According to r²SCAN, Mn2Ti3N5 (manganese titanium nitride) (P4/mmm) has a theoretical density of 5.72 g/cc, a signed distance to the hull of all other phases (positive above) of 3 meV atom⁻¹, an atomisation energy per atom of 5.85 eV per atom and an electronic DOS g(EF) of 0.36 per eV per atom.
According to r²SCAN, AgNbO3 (silver metaniobate) (C2/m) has an atomic volume of 14.9 Å³/atom. When AgNbO3 (Pbcm) is measured, the volume is 12.15 Å³/atom (292 K, diffraction).
According to r²SCAN, La3Rh2Ge4 (lanthanum rhodium germanide) (C2/m) has a shear modulus μ of 45 GPa and a Young's modulus of 115 GPa.
At the r2SCAN+U+rVV10 level, VOF2 (vanadium(IV) oxyfluoride) (Pmma) shows a shear modulus μ of 75 GPa and a Young's modulus of 191 GPa.
At the r²SCAN level, CoMnFeCrN4 (P3m1) (remark: the magnetic order is undecided) shows a net spin moment of 0.00 μB/atom.
According to r2SCAN+rVV10, Mn3AlAs3 (P63mc) has a formation energy per atom of -0.35 eV per atom.
At the r²SCAN level, LaMgTiN3 (lanthanum magnesium titanium nitride) (Pna21) shows a calculated min. direct gap of 2.47 eV.
According to r2SCAN+rVV10, Ti2O3(SO4) (Ibam) has a theoretical density of 3.38 g/cc, a signed distance to the hull of all other phases (positive above) of 88 meV atom⁻¹ and an atomisation energy per atom of 5.80 eV per atom.
At the r²SCAN level, YCu3O6 (P31m) shows a theoretical density of 5.87 g/cc and an atomisation energy per atom of 4.75 eV per atom.
At the r2SCAN+U level, MnCrBO4 (Pnma) shows a formation energy per atom of -2.42 eV per atom.
At the r²SCAN level, intermetallic Fe2CoAl5 (P4/mmm) shows a formation energy per atom of -0.28 eV per atom.
At the r²SCAN level, GeRuO4 (Cmmm) (spin-unpolarized) shows an atomic volume of 10.0 Å³/atom.
According to r²SCAN, Sr5P2O2 (Pnma) has an atomic volume of 26.0 Å³/atom.
At the r²SCAN level, Fe6Pd2N (iron palladium nitride) (Fm-3m) shows a calculated bandgap of 0.00 eV.
At the r²SCAN level, Li2Cu4AlAsCl (P4/nmm) shows a theoretical density of 5.14 g/cc, an atomisation energy per atom of 3.62 eV per atom and an electronic DOS g(EF) of 0.179 per eV per atom.
At the r2SCAN+rVV10 level, Te2Se4 (C2/m) shows a bulk elastic modulus of 13 GPa.
At the GGA-PBEsol level, a (111)-oriented surface of CoPd3S4 (cobalt palladium sulfide) (P42/m) shows a work function φ of 5.23 eV.
According to r²SCAN, Sr3HfO5 (P4/mmm) has a formation energy per atom of -3.28 eV per atom.
According to GGA-PBEsol, the (111) surface of Ta3Ru4Ge (Im-3m) has a γ_surf of 2.10 J m⁻².
According to r2SCAN+rVV10, Bi2Se (bismuth selenide) (P-3m1) has a shear modulus μ of 19 GPa and a Young's modulus of 50 GPa.
According to r2SCAN+rVV10, ScGe2As4 (P-3m1) has a theoretical density of 4.92 g/cc, an atomisation energy per atom of 3.83 eV per atom and an electronic DOS g(EF) of 0.239 per eV per atom.
At the r2SCAN+rVV10 level, chalcopyrite ZnGeP2 (I-42d) shows a theoretical density of 4.21 g/cc, a signed distance to the hull of all other phases (positive above) of -46 meV atom⁻¹ and an atomisation energy per atom of 3.49 eV per atom. Experimentally, it has a density of 4.17 g/cm³ (chalcopyrite).
According to r2SCAN+rVV10, Tl8PbInTe6 (thallium lead indium telluride) (I4/m) has an atomic volume of 31.8 Å³/atom.
According to r²SCAN, the (201) surface of PtBe (P213) has a γ_surf of 1.89 J m⁻².
According to r2SCAN+U, Ti2SiO6 (P42/mnm) has a theoretical density of 4.26 g/cc and a signed distance to the hull of all other phases (positive above) of 95 meV atom⁻¹.
At the r²SCAN level, Cs4SnTe4 (cesium tin telluride) (I-42m) (temperature: 300, carriers: electrons, doping: 19) shows an AMSET electron mobility along the second-best axis at 300 K of 0.0 cm²/Vs, a POP share of the total electron scattering rate at 300 K (pure crystal) of 99 %, an inverse electron lifetime due to polar phonons in the impurity-free crystal at 300 K of 799.7 per ps, an electron drift mobility μ computed using AMSET at a carrier density of 10¹⁹ cm⁻³ and 300 K of 1 cm²/Vs, an AMSET n-type conductivity at 300 K for n = 10¹⁹ cm⁻³ of 1 S/cm and a deformation potential Ξ of the conduction band of 0.2 eV.
At the r²SCAN level, Ti15CrAl16 (P4/mmm) shows a bulk elastic modulus of 109 GPa.
According to r2SCAN+rVV10, La2WO5(O2) (P3) has a theoretical density of 7.07 g/cc, a signed distance to the hull of all other phases (positive above) of 58 meV atom⁻¹ and an atomisation energy per atom of 6.61 eV per atom.
According to r2SCAN+rVV10, Al3CO2 (P3) has an atomic volume of 10.3 Å³/atom.
At the r²SCAN level, Th5Be3Si3 (thorium beryllium silicide) (Amm2) shows a formation energy per atom of -0.51 eV per atom.
At the r2SCAN+rVV10 level, LaCoThS5 (Cc) (remark: the magnetic order is undecided) shows a net spin moment of 0.00 μB/atom.
According to r²SCAN, Lu2ZnO4 (lutetium zinc oxide) (Pnma) has a theoretical density of 8.26 g/cc, a signed distance to the hull of all other phases (positive above) of 86 meV atom⁻¹ and an atomisation energy per atom of 6.21 eV per atom.